Crystal & Space group & Case & Theory & Result & experiment \\
\hline
Ti2Co12P7 & P-6 & - & WC & mean density of states in a window of roughly ±0.4 eV centred on E$_F$ 0.834 states/eV per atom; maximum local spin moment 0.649 μB & - \\
CsAuCuCl$_3$ & Ama2, No. 40 & - & r²SCAN & enthalpy of formation -1.02 eV atom⁻¹ & - \\
HfO$_2$ & Pca2$_1$, No. 29 & - & TPSS & computed minimum direct energy gap 4.844 eV & HfO2 (monoclinic, P21/c): smallest direct gap 5.61 eV (powder, 300 K, diffuse reflectance) \\
face-centered cubic Pt & - & - & CHGNet 0.3.0 (machine-learned potential) & G$_H$ 27.42 GPa; modulus of elasticity (Hill average) 79.19 GPa; elastic constant C$_{11}$ 256.4 GPa; elastic constant C$_{12}$ 226.6 GPa; elastic constant C$_{44}$ 41.24 GPa; polycrystalline Poisson's ratio ν (Hill average) 0.444 & shear modulus 62.2 GPa, Young's modulus 171 GPa (face-centered cubic), C11 347 GPa (fcc), C12 251 GPa (fcc), C44 73.4 GPa (single crystal, 300 K, inelastic X-ray scattering), Poisson's ratio 0.39 (fcc, 293 K) \\
PbS$_2$O$_5$ & P2$_1$/c, No. 14 & cell parameters taken from PbSe$_2$O$_5$ & mBJ & computed minimum direct energy gap 5.240 eV & - \\
CoFe & Cmmm, No. 65 & (001) plane strained biaxially by -3% & r²SCAN & mean density of states in a window of roughly ±0.2 eV centred on E$_F$ 0.460 states/eV per atom; mean magnitude of the group velocity on the Fermi surface 5.978 10⁵ m/s; spin polarization near E$_F$ -45.81 %; maximum local spin moment 2.890 μB & unstrained CoFe (ordered CsCl type, Pm-3m): ordered moment 3.05 μB (for Fe, approximate) \\
InSbSe$_2$Te & R3m, No. 160 & cell parameters taken from BiSbSe$_2$Te & HSE03 & computed band-gap energy 0.68 eV & - \\
Zr$_2$AlN & P6$_3$/mmc, No. 194 & (0001) plane strained biaxially by -2% & GGA-PBE & cell parameter a 3.188 Å; lattice parameter c 14.63 Å; calculated density 5.760 g/cm^3; average distance from each atom to its closest neighbor 2.438 Å; shortest N–neighbor distance in the first coordination shell 2.252 Å; d$_{max}$ from N to its first coordination shell 2.252 Å & - \\